Computed values

Crystal & Symmetry & System & Method & Remark & Result & experimental value \\
\hline
Co$_{3}$NiSi$_{8}$ & C2/m & - & GGA-PBEsol & - & DOS near E$_{F}$ (about ±0.4 eV) 0.265 states/eV per atom & - \\
TiPt$_{2}$Se$_{3}$S$_{3}$ & - & sheet & r2SCAN+D3(BJ) & doubtful & ionisation energy 5.85 eV & - \\
Co$_{3}$TiSi$_{8}$ & Cmmm & P = 4 GPa & GGA-PBE & - & DOS near E$_{F}$ (about ±0.4 eV) 0.375 states/eV per atom & - \\
K$_{2}$TaNbO$_{6}$ & Pm & -2.25% biaxial strain in (001), no Poisson relaxation & GGA-PBEsol & - & strain energy per atom 18.88 meV atom⁻¹; mean in-plane normal stress in the tension-positive convention -11.40 GPa & - \\
CdIn$_{4}$As$_{4}$O & R3m & - & GGA-PBE & - & mass per unit volume 5.421 g/cc; average nearest-neighbor distance 2.524 Å; cell length a 4.288 Å; c 51.20 Å; ⟨d$_{NN}$⟩ (O site, 4-fold coordination) 2.437 Å & - \\
Zn$_{2}$InGaO$_{5}$ & P6$_{3}$/mmc & biaxial ε$_{∥}$ = +1.5%, (0001) plane & GGA-PBEsol & - & cell length a 3.356 Å; c 22.09 Å; mass per unit volume 6.093 g/cc; average nearest-neighbor distance 1.979 Å; smallest first-neighbour distance of zinc 1.958 Å; distance from Zn to its farthest first-shell neighbor 2.016 Å & unstrained Zn2InGaO5 (P63/mmc): a = 3.291, c = 22.485 Å (single crystal, single-crystal XRD) \\
Ho$_{2}$Hf$_{3}$CrSb$_{3}$ & P6$_{3}$/mcm & - & GGA-PBE & - & formation energy from the elements -0.36 eV atom⁻¹ & - \\
SiGeP$_{2}$O & P2$_{1}$ & - & r²SCAN & - & volume per atom 19.2 Å³/atom & - \\
hexagonal YAlO$_{3}$ & P6$_{3}$/mmc & - & GGA-PBE & doubtful & E − E(I4/mcm) 14.67 meV atom⁻¹ & - \\
PtP$_{2}$ & C2/c & - & GGA-PBEsol & - & ⟨d$_{NN}$⟩ (Pt site, 4-fold coordination) 2.323 Å & - \\
orthorhombic perovskite SrSnO$_{3}$ & Pnma & - & r²SCAN & - & mass per unit volume 6.338 g/cc; average nearest-neighbor distance 2.155 Å; cell length a 5.740 Å; b lattice parameter 8.101 Å; c 5.732 Å; shortest interatomic distance involving Sn 2.063 Å & density 6.56 g/cm³ (orthorhombic, powder, X-ray density), a = 4.033 Å (perovskite, on the paper's own axes) \\
TaN & P6$_{3}$/mmc & cell parameters taken from HfN & GGA-PBEsol & doubtful & average v$_{F}$ 5.279 10⁵ m/s & - \\